Calculated properties

Formula	Space group	System	Theory	V/N [Å3/atom]	experiment
cubic ordered Ta0.5Nb0.5Cr2	F-43m	-	SevenNet-0 (machine-learned potential)	14	-
LiF	-	-	GGA-PBE	8	volume 8.17 Å³/atom (diffraction)
MgAgAs-type ScAuSn	-	-	GGA-PBE	23	volume 22.04 Å³/atom (diffraction)
cubic La3Al	Pm-3m	-	r2SCAN+D3(BJ)	30	-
monoclinic ordered ReS1.25Se0.75	Pm	-	optB88-vdW	19	-
trigonal Ga5AlN6	P3m1	+1% [11-20] uniaxial strain	GFN1-xTB (tight binding)	13	-
hexagonal EuNd2Mn11B4	P6/mmm	-	PBE+U	14	-
trigonal MgCd2ZnS4	P3m1	-0.8% [11-20] uniaxial strain	GGA-PBEsol	23	-
Si2GeO6	C2	+2.4% biaxial strain in the (001) plane	r²SCAN	13	-
alpha-Si3N4	-	(0001) biaxial strain, ε = -1.5%	GGA-PBE	10	unstrained Si3N4 (P31c): volume 10.49 Å³/atom (diffraction)
Ag3Sn	P-6m2	-	LDA	18	Ag3Sn (Pmmn): volume 18.49 Å³/atom (diffraction)
hexagonal HfZrCN	P-6m2	-	MACE-MPA-0 (machine-learned potential)	13	-
monoclinic W3MoTeSe7	Pm	(001) biaxial strain, ε = +3%	MACE-MPA-0+D3(BJ) (machine-learned potential)	22	-
trigonal SnPt2Se6	P-3m1	-	PBE+D3(BJ)	22	-
rhombohedral AsI3	R-3	external pressure of 4 GPa	r2SCAN+D3(BJ)	32	AsI3 (R-3) at ambient pressure: volume 40.19 Å³/atom (diffraction)
BaAl2ZrO6	R32	at 4.5 GPa	rigid-ion Morse (force field)	11	-